DFT results

ScFe₂Si₂ (scandium iron silicide) in I4/mmm, compare: elements / RPBE / volume in RPBE 14.29 Å³ per atom / formation energy in RPBE -0.572 eV per atom / largest moment on an atom in RPBE 0.89 μB; vs expt.: ScFe2Si2 (Pbcm): volume 13.44 Å³/atom (diffraction)
Nb₅Al₃B (niobium aluminum boride) in P6₃/mcm, compare: mixture / RPBE / volume in RPBE 16.26 Å³ per atom / formation energy in RPBE -0.415 eV per atom
ε-titanium dihydride, compare: elements / RPBE / volume in RPBE 7.34 Å³ per atom / formation energy in RPBE -0.395 eV per atom; vs expt.: volume 7.25 Å³/atom (diffraction), formation enthalpy -144.3 kJ/mol (298.15 K)
UVB₄ (uranium vanadium boride) in Cmmm, compare: structure / RPBE / volume in RPBE 10.11 Å³ per atom / formation energy in RPBE -0.656 eV per atom / largest moment on an atom in RPBE 0.81 μB